Computed values

Q: What does optPBE-vdW give for Pt3Mo (space group Pmmn)?
A: The volume per atom is 15.7 Å3/atom.

Task: estimate the DFT (PBEsol) result for FeLiF4 (space group Cmmm) (+0.8% axial strain in the [100] direction).
Answer: volume per atom 11.0 Å3/atom

Task: estimate the SCAN result for CuMoNbZr (space group F-43m).
Answer: volume per atom 16.8 Å3/atom

Task: estimate the rMS-RPBEl result for Zn4MoZr (space group F-43m) (biaxially strained by +0.5% in the (111) plane).
Answer: volume per atom 15.1 Å3/atom

Task: estimate the DFT (PBEsol) result for Ga2CuLaCd (space group I-4m2).
Answer: volume per atom 19.8 Å3/atom

Task: estimate the r2SCAN meta-GGA result for VGaBa2O6 (space group Fm-3m).
Answer: volume per atom 12.3 Å3/atom

Task: estimate the r2SCAN meta-GGA result for Sn2PbS3 (space group Immm).
Answer: volume per atom 25.2 Å3/atom

Task: estimate the DFT (PBEsol) result for Lu3K3Se4S2 (space group C2/m).
Answer: volume per atom 26.4 Å3/atom

Q: What does DFT (PBEsol) give for AcCsSe2 (space group P63/mmc) (biaxially strained by +0.8% in the (11-20) plane)?
A: The volume per atom is 37.6 Å3/atom.

Task: estimate the mBEEF result for Ti3MoC4 (space group I4/mmm).
Answer: volume per atom 10.0 Å3/atom

Task: estimate the vdW-DF-C09 result for ordered Mg0.5Zn0.25Cd0.25O (space group I-4).
Answer: volume per atom 13.0 Å3/atom

Q: What does rVV10 give for Sb2Se2Te (space group R3m) (+1.2% axial strain in the [1-100] direction)?
A: The volume per atom is 30.2 Å3/atom.
Measurements on unstrained Sb2Se2Te (R3m) find a volume of 28.79 Å³/atom (diffraction).

Q: What does HSE12 give for AuPt5 (space group P4/mmm)?
A: The volume per atom is 15.5 Å3/atom.

Q: What does DFT (PBEsol) give for Ti2PbO5 (space group C2)?
A: The volume per atom is 12.2 Å3/atom.

Task: estimate the HSE06 hybrid DFT result for AlV2C MAX phase (space group P63/mmc) (+4.5% axial strain in the [1-100] direction).
Answer: volume per atom 11.8 Å3/atom

Task: estimate the PET-OMAD-S (machine-learned potential) result for Pb2Hg2Se3Te (space group R3m).
Answer: volume per atom 34.5 Å3/atom